{"compound": "HfRhSn", "space_group": "P6̄2m", "method": "GGA-PBEsol", "mean atomic volume [A^3/atom]": 18}
{"compound": "Pb₂TiSnO₆", "space_group": "P4mm", "system": "-1% biaxial strain in the (001) plane", "method": "GGA-PBEsol", "mean atomic volume [A^3/atom]": 13}
{"compound": "LiCuTa₂O₆", "space_group": "R3", "method": "SevenNet-l3i5 (machine-learned potential)", "mean atomic volume [A^3/atom]": 11}
{"compound": "ordered GaP₀.₅As₀.₂₅Sb₀.₂₅", "space_group": "Cm", "method": "GGA-PBE", "mean atomic volume [A^3/atom]": 24}
{"compound": "rutile hafnia", "space_group": "P4₂/mnm", "method": "CHGNet 0.3.0 (machine-learned potential)", "mean atomic volume [A^3/atom]": 13, "lab value": "HfO2 (P21/c): volume 11.53 Å³/atom (diffraction)"}
{"compound": "ordered Sn₀.₁₂₅Si₀.₈₇₅C", "space_group": "Cm", "system": "at 3 GPa", "method": "PET-OMat-S+D3(BJ) (machine-learned potential)", "mean atomic volume [A^3/atom]": 11}
{"compound": "Cs3RbLi2In2Br12", "space_group": "R3m", "method": "r²SCAN", "mean atomic volume [A^3/atom]": 33}
{"compound": "LiAlF4", "space_group": "R-3m", "method": "PBE+D3(BJ)", "mean atomic volume [A^3/atom]": 10}
{"compound": "GdGa₂AlO₆", "space_group": "R3", "method": "GGA-PBEsol", "mean atomic volume [A^3/atom]": 11}
{"compound": "TiSn₃S₈", "space_group": "R3̄m", "method": "PET-OMat-S (machine-learned potential)", "mean atomic volume [A^3/atom]": 23}
{"compound": "CdNi2O4", "space_group": "I41/a", "method": "GGA-PBEsol", "mean atomic volume [A^3/atom]": 11}
{"compound": "TaW₂N₃", "space_group": "P6̄m2", "method": "GGA-PBEsol", "mean atomic volume [A^3/atom]": 10}
{"compound": "In₅AlP₆", "space_group": "P4̄m2", "method": "GGA-PBEsol", "mean atomic volume [A^3/atom]": 24}
{"compound": "ilmenite-type SnMnO₃", "method": "GGA-PBEsol", "remark": "not the ground state", "mean atomic volume [A^3/atom]": 12, "lab value": "volume 12.02 Å³/atom (diffraction)"}
{"compound": "LiNa₂CuSe₂", "space_group": "P6̄m2", "system": "+1% biaxial strain in the (0001) plane", "method": "r²SCAN", "mean atomic volume [A^3/atom]": 20}
{"compound": "α-germanium monoselenide", "space_group": "Pnma", "system": "-1.6% biaxial strain in the (100) plane", "method": "DFT-LDA", "mean atomic volume [A^3/atom]": 21, "lab value": "unstrained GeSe (Pnma): volume 22.57 Å³/atom (diffraction)"}
{"compound": "In₅NP₂As₂", "space_group": "R3m", "method": "GGA-PBE", "mean atomic volume [A^3/atom]": 25}
{"compound": "TiSn₂Se₆", "space_group": "R3̄", "method": "PBE+D3(BJ)", "mean atomic volume [A^3/atom]": 24}
{"compound": "CuGaO2", "space_group": "P3m1", "method": "PBE+D3(BJ)", "mean atomic volume [A^3/atom]": 12, "lab value": "CuGaO2 (R-3m): volume 11.32 Å³/atom (diffraction)"}
{"compound": "ordered W₀.₅Mo₀.₅S₀.₅Se₁.₅", "space_group": "P3m1", "method": "GFN1-xTB (tight binding)", "mean atomic volume [A^3/atom]": 19}
{"compound": "Co3Ag", "space_group": "I4/mmm", "system": "spins ferromagnetic", "method": "GGA-PBE", "mean atomic volume [A^3/atom]": 13}
{"compound": "BeZnSe2", "space_group": "P3m1", "method": "MACE-MPA-0 (machine-learned potential)", "mean atomic volume [A^3/atom]": 21}
{"compound": "high-temperature clinoenstatite (magnesium metasilicate)", "system": "-2% uniaxial strain along [010]", "method": "GGA-PBEsol", "mean atomic volume [A^3/atom]": 11, "lab value": "unstrained MgSiO3 (Pbca): volume 10.41 Å³/atom (diffraction)"}
{"compound": "Fe₂PtNi₉", "space_group": "P4/mmm", "system": "+3% biaxial strain in the (100) plane", "method": "GGA-PBEsol", "mean atomic volume [A^3/atom]": 11}
{"compound": "HfSSe", "space_group": "P3̄m1", "system": "P-3m1 order with 12% unlike pairs", "method": "PBE+D3(BJ)", "mean atomic volume [A^3/atom]": 23}
{"compound": "PbAl₂HfO₆", "space_group": "P3̄m1", "method": "GGA-PBE", "mean atomic volume [A^3/atom]": 12}
{"compound": "Ca₆SnBiN₂", "space_group": "Fm3̄m", "method": "DFT-LDA", "mean atomic volume [A^3/atom]": 22}
{"compound": "TaNb3Se6", "space_group": "Pm", "method": "PET-OMat-S (machine-learned potential)", "mean atomic volume [A^3/atom]": 21}
{"compound": "AlBN₂", "space_group": "Pmm2", "method": "rev-vdW-DF2", "mean atomic volume [A^3/atom]": 10}
{"compound": "ZrCuPb₂", "space_group": "P4/nmm", "system": "+2.4% biaxial strain in the (001) plane", "method": "EAM (force field)", "remark": "doubtful: it relaxed to a cell whose proportions differ from the given one's by over 8%", "mean atomic volume [A^3/atom]": 25}
{"compound": "cubic perovskite BZO", "system": "at 6 GPa", "method": "GGA-PBEsol", "mean atomic volume [A^3/atom]": 14, "lab value": "BaZrO3 (Pm-3m) at ambient pressure: volume 14.73 Å³/atom (diffraction)"}
{"compound": "ordered Sn₀.₅Ge₀.₅Se", "space_group": "Pmc2₁", "system": "-4.5% uniaxial strain along [100]", "method": "r2SCAN+rVV10", "mean atomic volume [A^3/atom]": 25}